First-principles data

Formula & Symmetry & Case & Theory & Remark & Computed direct band gap [eV] & measured \\
\hline
NaInS2 & Pna21 & - & DFT-PBE & - & 2.187 & - \\
TiSiC$_{2}$ & P6$_{3}$mc & - & DFT-PBEsol & - & 0.985 & - \\
ordered CdSe$_{0.5}$Te$_{0.5}$ & P3m1 & - & WC & doubtful: the gap is so narrow that the bands may be crossed or inverted & 0.052 & - \\
SbI$_{3}$Cl$_{8}$ & P$\bar{1}$ & under uniaxial strain of +1% in the [100] direction, other dimensions fixed & HSE06@PBE & - & 1.898 & - \\
potassium lutetium sulfide (KLuS$_{2}$) & R$\bar{3}$m & (10$\bar{1}$0) biaxial strain, ε = -3% & PBEsol+D3(BJ) & - & 2.535 & - \\
ordered CdS$_{0.5}$Se$_{0.5}$ & P6$_{3}$mc & in the unit cell of Hg$_{2}$SSe & PBEsol0 & - & 1.974 & - \\
ordered AlP$_{0.5}$Sb$_{0.5}$ & R3m & - & HSE06@PBE & - & 0.979 & - \\
Al2O3 & R3m & +1.5% uniaxial strain along [11-20], other dimensions held & HSE06@PBE & - & 5.588 & unstrained Al2O3 (α (sapphire), R-3c): band gap 8.8 eV \\
lithium silver tantalum oxide (LiAgTa$_{2}$O$_{6}$) & R3 & - & DFT-r2SCAN & - & 2.559 & - \\
ordered In$_{0.4}$Ga$_{0.6}$P$_{0.6}$As$_{0.4}$ & Cm & (100) biaxial strain, ε = -1.5% & HSE06@PBE & - & 1.251 & - \\
ordered PbS$_{0.5}$Se$_{0.5}$ & R$\bar{3}$m & - & PBE0@PBE & - & 1.086 & PbS0.5Se0.5 (alloy, Fm-3m): band gap 0.33 eV (300 K) \\
W2SSe3 & P3m1 & - & PBE0@PBE & - & 2.494 & - \\
clausthalite (PbSe) & - & - & DFT-PBE & - & 0.433 & smallest direct gap 0.29 eV (rocksalt, 300 K, direct) \\
M'-YTaO$_{4}$ & - & under 7.5 GPa pressure & PBE0@PBE & - & 7.078 & YTaO4 (C2/c) at ambient pressure: band gap 5.0 eV (transmittance) \\
potassium lutetium tin oxide (KLuSn$_{2}$O$_{6}$) & P4/mmm & - & DFT-PBEsol & - & 2.167 & - \\
alpha-Bi$_{2}$SeO$_{5}$ & - & under uniaxial strain of +1.5% in the [001] direction, other dimensions fixed & optB88-vdW & - & 2.894 & - \\
ilmenite-type LiNbO$_{3}$ & - & - & GW (G0W0 from PBE) & - & 5.743 & LiNbO3 (R3c): smallest direct gap 3.9 eV (single crystal, 298 K, direct transition) \\
calcium cadmium iodide (CaCdI$_{4}$) & C2/m & - & HSEsol & - & 3.321 & - \\
MgGeN$_{2}$ & P3m1 & - & GW (G0W0 from PBE) & - & 1.305 & MgGeN2 (Pna21): band gap 4.28 eV (film, optical transmittance) \\
AlGa3N4 & P3m1 & -2.25% uniaxial strain along [11-20] & GW (G0W0 from PBE) & - & 3.524 & AlGa3N4 (alloy, P63mc): band gap 3.95 eV (film, 106 nm, 300 K, spectroscopic ellipsometry) \\
ordered Mg$_{0.5}$Zn$_{0.5}$Cl$_{2}$ & Cmmm & - & GW (G0W0 from PBE) & - & 5.647 & - \\
ordered W$_{0.5}$Mo$_{0.5}$SeTe & P3m1 & -1.6% axial strain in the [1$\bar{1}$00] direction & DFT-HSE06 & - & 1.750 & - \\
SrCN$_{2}$ & R$\bar{3}$m & in the unit cell of CaCN$_{2}$ & HSE06@PBE & - & 5.429 & - \\
In$_{2}$Ge$_{2}$O$_{5}$ & P$\bar{3}$m1 & in the unit cell of Lu$_{2}$Ge$_{2}$O$_{5}$ & DFT-PBE & - & 0.405 & - \\
ordered GaSe$_{0.25}$S$_{0.75}$ & P3m1 & (0001) biaxial strain, ε = -0.8% & RPBE+D3(BJ) & - & 1.622 & - \\
Na$_{2}$Li$_{2}$OS & R3m & - & PBE+D3 & - & 2.268 & - \\
lanarkite (Pb$_{2}$SO$_{5}$) & - & -3% axial strain in the [010] direction & DFT-HSE06 & - & 4.486 & - \\
RuSi & P213 & on the lattice of CoSi & DFT-PBEsol & - & 0.259 & - \\
tungsten sulfide (WS$_{2}$) & - & two-dimensional crystal, in-plane ε$_{xx}$ = ε$_{yy}$ = -2% & DFT-HSE06 & - & 2.587 & - \\
half-Heusler TiNiSn & - & (001) biaxial strain, ε = +0.75% & GW (G0W0 from PBE) & - & 1.547 & - \\
orthorhombic tridymite (SiO$_{2}$) & C222$_{1}$ & -2% axial strain in the [001] direction & HSE06@PBE & - & 7.401 & unstrained SiO2 (P42/mnm): optical gap 8.75 eV (single crystal, 290 K, optical absorption threshold) \\
Li2TiWO6 & R3 & -2.4% uniaxial strain along [0001] & DFT-HSE06 & - & 4.212 & - \\